With HSE06, we obtain for CdCs2GeS3O [#1] a volume of 28.6 Å³/atom. With MGGAC, we obtain for CuAuPtTi [#119] a mean carrier speed at the Fermi energy of 1.696 10⁵ m/s. With PBEsol, we obtain for the (11-20) surface of KTlCl2 [R3m] (10.8 Å film) an E_surf of 0.18 J/m². With r2SCAN, we obtain for Al4NiRu4Ge [#8] a volume of 13.0 Å³/atom. With PBEsol, we obtain for Ga2SiS [#122] a K0 of 67 GPa. Calculations on a Mn4MoV5(101) slab [#123] (5.6 Å thick film) with PBEsol yield an electronic density of states near the Fermi level (within about 0.2 eV) of 1.016 states/eV per atom. Calculations on AgSe2TaO7 [Cmcm] with HSE06+D3 yield a calculated band gap of 3.84 eV. In the lab, AgSe2TaO7 (Cmcm) shows a band gap of 3.55 eV (powder, 295 K, diffuse reflectance). With B3LYP, we obtain for CdK2GeSe3S [#8] (remark: doubtful: it includes the strain energy of another functional's geometry) an energy of mixing ΔE_mix (reference states: K2CdGeSe4 and K2CdGeS4, both in space group I-42m) of 2.436 meV atom⁻¹. Calculations on neutral Zn on the Sr site (Zn_{Sr}) in ZnSrOTe [#186] (vs. pure elements, 32 atoms/cell) with PBEsol yield a formation energy E_f of 4.25 eV. Calculations on a Cl substitutional on O (Cl_{O}) in MnBaCO3F2 [#176] (substituted fraction x = 1/18) with HSE06 yield a unit cell dimension c of 10.12 Å, an average distance from the dopant site to its nearest neighbor of 2.406 Å and a ΔV_atom/V_atom of 7.510 %. Calculations on a Pd2CaGeSi(100) slab [#107] (4.2 Å thick film) with HSE06 (remark: doubtful: it includes the strain energy of another functional's geometry) yield an E_surf of 1.08 J/m². With HSE06, we obtain for the (100) surface of ZrPd2Al5 [I4/mmm] (6.1 Å film) (remark: doubtful) an electronic density of states near the Fermi level (within about 0.2 eV) of 0.376 states/eV per atom. With r2SCAN, we obtain for Pt2VSe4Te2 [#12] an electronic density of states near the Fermi level (within about 0.4 eV) of 0.380 states/eV per atom, a spin polarisation near the Fermi level of 35.57 % and a largest on-site spin moment of 1.777 μ_B. With PBEsol, we obtain for a Hf substitutional on Zr (Hf_{Zr}) (site 1 of 3) in TiZr5N6 [#12] (substituted fraction x = 1/15) an electronic density of states near the Fermi level (within about 0.4 eV) of 0.372 states/eV per atom. With PBEsol, we obtain for a Cu substitutional on Ga (Cu_{Ga}) in hexagonal GaYO3 [#185] (substituted fraction x = 1/6) a calculated largest energy gap near the Fermi level of 2.151 eV and a calculated ε(lowest unoccupied) − ε(highest occupied) of 0.763 eV. Calculations on a (110)-oriented film of Al4Mn (around 9 Å thick, {210} surface in the parent cubic setting, substitutional Tl on the outermost Al sites) with PBEsol yield a workfunction of 4.11 eV. Calculations on a neutral Zr-site vacancy (V_{Zr}) (site 3 of 3) in TaZrC2 [#156] (supercell size: 36 atoms) with vdW-DF-cx yield an electronic density of states near the Fermi level (within about 0.4 eV) of 0.271 states/eV per atom. Calculations on Pt2HfMgSbAs [#43] with PBEsol yield a volume of 19.9 Å³/atom. With r²SCAN+D3(BJ), we obtain for IrKS2 [#166] a formation energy from the elements of -0.96 eV atom⁻¹. With HSE06, we obtain for a neutral Al self-interstitial (Al_{i}) in AlMoSr4O8 [#65] (supercell size: 28 atoms) an electronic density of states near the Fermi level (within about 0.4 eV) of 0.058 states/eV per atom, a spin polarisation near the Fermi level of 100 % and a net spin magnetic moment per cell of 5 μ_B. With r2SCAN, we obtain for a Zr substitutional on Nb (Zr_{Nb}) in MoNbTaP3 [#38] (substituted fraction x = 1/5) a unit-cell parameter a of 3.281 Å, a cell length b of 3.301 Å, a unit cell dimension c of 17.23 Å, an average distance from the impurity site to the 6 nearest atoms of 2.577 Å and a ΔV_atom/V_atom of 1.035 %. Calculations on a neutral Ca vacancy (next to 10 Ca and 2 Mg) in Ca5Mg [P-62m] (36-atom cell) with OFR2 yield an electronic density of states near the Fermi level (within about 0.4 eV) of 1.095 states/eV per atom. With WC, we obtain for a neutral C self-interstitial (C_{i}) in Ti3TaC4 [#221] (vs. pure elements, 32 atoms/cell) (remark: doubtful: it includes the strain energy of another functional's geometry) a formation energy E_f of 3.61 eV. Calculations on a Re substitutional on Si (Re_{Si}) in thortveitite-type yttrium disilicate (substituted fraction x = 1/6) with PBEsol yield a ΔE_sub of 7.35 eV. Calculations on CuNi8 [#139] with MEAM (force field) yield a polycrystalline shear modulus in the Voigt-Reuss-Hill approximation of 88.12 GPa, an E_Hill of 227.8 GPa, an elastic constant C11 of 327.4 GPa, an elastic constant C12 of 74.04 GPa, an elastic constant C13 of 148.1 GPa and an elastic constant C33 of 251.7 GPa. With r²SCANh, we obtain for Cu substituting for Pd in Mg2PdO4 [Cmmm] (1 in 4) a calculated largest energy gap near the Fermi level of 1.348 eV, a calculated ε(lowest unoccupied) − ε(highest occupied) of 1.348 eV, a net spin magnetic moment per cell of 1 μ_B and a largest on-site spin moment of 0.435 μ_B. Calculations on CuNiMo [#187] with HSE06 (remark: doubtful: it includes the strain energy of another functional's geometry) yield a formation energy from the elements of 0.19 eV atom⁻¹. With r2SCAN, we obtain for VTaZnO6 [#8] a hole effective mass (harmonic mean over directions) of 1.595 m_0. With AM05, we obtain for SnBi4SiO10 [#8] (remark: doubtful: it includes the strain energy of another functional's geometry) a formation energy from the elements of -1.47 eV atom⁻¹. With HSE06, we obtain for a neutral As-on-Al antisite (site 2 of 3) in Ga2Al3P4As [Imm2] (30-atom cell) a calculated largest energy gap near the Fermi level of 0.781 eV. With r2SCAN, we obtain for WAs2 [C2/m] a unit-cell parameter a of 9.078 Å, a cell length b of 3.348 Å and a unit cell dimension c of 7.714 Å. Measurements on it find a = 9.079, b = 3.318, c = 7.692 Å (on the paper's own axes). With r²SCAN+SOC, we obtain for a ScY3Mg2(101) slab [#123] (10.4 Å thick film) a workfunction of 3.29 eV.